Calculated properties

fluorite-type PtGa2 (space group Fm-3m), +1.6% biaxial strain in the (001) plane | SevenNet-0 (machine-learned potential) | cell volume per atom 18 A^3/atom; vs experimental value: unstrained PtGa2 (Fm-3m): volume 17.21 Å³/atom (diffraction)
Ga₃Al₂As₄Sb (space group R3m, #160), +0.8% isotropic strain within the (0001) plane | GFN1-xTB (tight binding) | cell volume per atom 24 A^3/atom
RuCoSi₄ (space group R-3m, #166) | r2SCAN meta-GGA | cell volume per atom 14 A^3/atom
Ni2GaAl (space group P4/mmm), -2% biaxial strain in the (110) plane | DFT-LDA | cell volume per atom 11 A^3/atom
Mg₁₄SnSb (space group Amm2, #38), -2.4% isotropic strain within the (001) plane | DFT (PBEsol) | cell volume per atom 22 A^3/atom
FePtNi₆ (space group P4/mmm, #123), +0.5% isotropic strain within the (110) plane | SevenNet-l3i5 (machine-learned potential) | cell volume per atom 11 A^3/atom
Sn₃Ge₄SeTe₆ (space group Cm, #8), -1% isotropic strain within the (001) plane | PET-MAD-S 1.6 (machine-learned potential) | cell volume per atom 29 A^3/atom
α-GeTe, +2% isotropic strain within the (0001) plane | DFT (PBEsol) | cell volume per atom 27 A^3/atom; vs experimental value: unstrained GeTe (Fm-3m): volume 26.81 Å³/atom (diffraction)
CoPdNi2 (space group Pmm2), +1.2% biaxial strain in the (010) plane | DFT (PBEsol) | cell volume per atom 12 A^3/atom
TaTi₄C₅ (space group R-3m, #166), -0.75% isotropic strain within the (0001) plane | GFN1-xTB (tight binding) | cell volume per atom 9 A^3/atom
TaCrN₂ (space group P4/mmm, #123), +1.5% isotropic strain within the (001) plane | optB86b-vdW | cell volume per atom 10 A^3/atom
CdN4 (space group C2/m) | PET-MAD-S 1.6 (machine-learned potential) | cell volume per atom 11 A^3/atom
ordered W₀.₅Mo₀.₅O₃ (space group P4mm, #99), at 9 GPa | DFT (PBE) | cell volume per atom 14 A^3/atom
PbFCl-type LaOI (space group P4/nmm, #129) | PBEsol+SOC (remark: doubtful: it relaxed to a cell whose proportions differ from the given one's by over 8%) | cell volume per atom 26 A^3/atom; vs experimental value: volume 26.12 Å³/atom (diffraction)
ZrN (space group P6₃/mmc, #194) | rSCAN | cell volume per atom 12 A^3/atom; vs experimental value: ZrN (Fm-3m): volume 11.99 Å³/atom (diffraction)
CsCl-type CsAu (space group Pm-3m, #221), at 4 GPa | PBE+D3(BJ) | cell volume per atom 30 A^3/atom; vs experimental value: CsAu (Pm-3m) at ambient pressure: volume 38.60 Å³/atom (293 K, diffraction)
TiTa₂Nb₂Ru₅ (space group P4/mmm, #123), at 2.5 GPa | r2SCAN meta-GGA | cell volume per atom 15 A^3/atom
Sn₂CO₆ (space group C222, #21) | SevenNet-l3i5 (machine-learned potential) | cell volume per atom 17 A^3/atom
InGa₂As₃ (space group Imm2, #44), at 1.5 GPa | DFT (PBEsol) | cell volume per atom 24 A^3/atom
Ga3P2As (space group P3m1) | DFT-LDA | cell volume per atom 20 A^3/atom
CrMoC₂ (space group P4/mmm, #123) | DFT (PBE) | cell volume per atom 10 A^3/atom
B2 RuSi, -2% isotropic strain within the (001) plane | DFT (PBEsol) | cell volume per atom 12 A^3/atom
RhNiCu (space group I4mm) | DFT-LDA (remark: doubtful) | cell volume per atom 12 A^3/atom
Sn₆S₅Se (space group Amm2, #38), -2% isotropic strain within the (001) plane | DFT-LDA | cell volume per atom 22 A^3/atom
Na₄NiV₂O₆ (space group C2/m, #12) | PBE+U | cell volume per atom 15 A^3/atom
Nb₂VN₃ (space group Immm, #71), at 3 GPa | DFT (PBEsol) | cell volume per atom 10 A^3/atom
FePtNi₂ (space group Pmm2, #25) | EAM (force field) | cell volume per atom 12 A^3/atom
ZrPtSi₂ (space group Pmn2₁, #31), -1.2% isotropic strain within the (001) plane | MACE-MPA-0 (machine-learned potential) | cell volume per atom 16 A^3/atom
HfO₂ (space group P4₂/nmc, #137), -3% isotropic strain within the (001) plane | PET-OMAD-S (machine-learned potential) | cell volume per atom 10 A^3/atom; vs experimental value: unstrained HfO2 (P21/c): volume 11.53 Å³/atom (diffraction)
TiNbCrN₃ (space group P3m1, #156) | DFT (PBEsol) | cell volume per atom 9 A^3/atom
C2Si3 (space group Imm2) | PET-OMat-S (machine-learned potential) (remark: doubtful: it relaxed to a cell whose proportions differ from the given one's by over 8%) | cell volume per atom 12 A^3/atom
Te (space group P3₁21, #152) | DFT-LDA | cell volume per atom 31 A^3/atom; vs experimental value: volume 33.94 Å³/atom (diffraction)